MnMoCl6 (R-3) by r²SCAN+rVV10 => theoretical density 3.41 g/cm³, energy relative to competing phases 27 meV/atom, cohesive energy (E_coh) 3.50 eV/atom, DOS at E_F 0.12 per eV per atom
La2AsTe (I4_1/amd) by r2SCAN meta-GGA => heat of formation -1.86 eV/atom
MnMg2O4 (Imma) by r2SCAN meta-GGA => mean atomic volume 10.2 Å3/atom
LiHS (P4_122) by r2SCAN meta-GGA => mean atomic volume 15.7 Å3/atom; vs experiment: LiHS (Ama2): volume 15.90 Å³/atom (diffraction)